Compound  Space group  System  experiment  Functional  Remark  Result
GaYN2  P-4m2  -  -  GGA-PBEsol  -  harmonic mean of the directional hole effective masses 1.372 m₀; shear modulus (VRH average) 32.52 GPa; polycrystalline Young's modulus (Hill) 90.45 GPa; elastic stiffness constant C11 226.1 GPa; elastic stiffness constant C12 68.44 GPa
zinc-blende gallium(III) arsenide  -  under +0.75% shear between [110] and [001]  unstrained GaAs (F-43m): hole mass 0.45 m_e (300 K)  mBJ+SOC  -  harmonic mean of the directional hole effective masses 0.193 m₀
scheelite-type strontium tungstate  -  -  -  GGA-PBEsol  doubtful  harmonic mean of the directional hole effective masses 2.406 m₀
zinc-blende aluminum arsenide  -  -2% uniaxial strain parallel to [111]  -  GGA-PBE  -  harmonic mean of the directional hole effective masses 0.232 m₀; elastic strain energy 3.689 meV per atom; σ (uniaxial, tension positive) -2.456 GPa
AlInN2  R-3m  -  -  WC  -  harmonic mean of the directional hole effective masses 0.682 m₀
cassiterite (stannic oxide)  -  -  shear modulus 101.7 GPa, Young's modulus 263 GPa (298 K), C11 261.7 GPa (cassiterite (rutile structure), 298 K), C12 177.2 GPa (cassiterite (rutile structure), 298 K)  GGA-PBEsol  -  harmonic mean of the directional hole effective masses 1.397 m₀; shear modulus (VRH average) 88.22 GPa; polycrystalline Young's modulus (Hill) 229.6 GPa; elastic stiffness constant C11 230.4 GPa; elastic stiffness constant C12 162.9 GPa
CsZnCl3  Pm-3m  -  -  r²SCAN  doubtful  harmonic mean of the directional hole effective masses 1.298 m₀
3C-SiC  F-43m  +4.5% biaxial strain in the (110) plane  unstrained SiC (3C, F-43m): hole mass 0.45 m_e  GGA-PBE  -  harmonic mean of the directional hole effective masses 0.499 m₀
bismuth oxyselenide  I4/mmm  (001) in-plane biaxial strain of +2.25%  unstrained Bi2O2Se (I4/mmm): hole mass 0.3 m_e (single crystal, transverse, ARPES)  PW91  doubtful: the gap is so narrow that the bands may be inverted  harmonic mean of the directional hole effective masses 0.509 m₀
O3-ScNaO2  R-3m  -  -  SCAN  -  harmonic mean of the directional hole effective masses 1.012 m₀
zinc metasilicate  R-3c  -  -  DFT-LDA  -  harmonic mean of the directional hole effective masses 1.627 m₀
ordered AlP0.75As0.25  R3m  -  -  GGA-PBE  -  harmonic mean of the directional hole effective masses 0.338 m₀; shear modulus (VRH average) 46.24 GPa; polycrystalline Young's modulus (Hill) 115.8 GPa; elastic stiffness constant C11 148.1 GPa; elastic stiffness constant C12 47.53 GPa
GaSrGeH  P3m1  -  -  GGA-PBEsol  -  harmonic mean of the directional hole effective masses 0.192 m₀; shear modulus (VRH average) 42.69 GPa; polycrystalline Young's modulus (Hill) 100.7 GPa; elastic stiffness constant C11 142.0 GPa; elastic stiffness constant C12 32.88 GPa
ordered Mg0.5Hg0.5S  P-4m2  -  -  revPBE  -  harmonic mean of the directional hole effective masses 0.393 m₀
AlGa2As3  I-4m2  +0.75% uniaxial strain parallel to [100]  -  GGA-PBE  -  harmonic mean of the directional hole effective masses 0.132 m₀
zinc-blende ZnSe  -  at a pressure of 0.5 GPa  ZnSe (F-43m) at ambient pressure: hole mass 0.6 m_e (density-of-states)  PBE+D3(BJ)  -  harmonic mean of the directional hole effective masses 0.229 m₀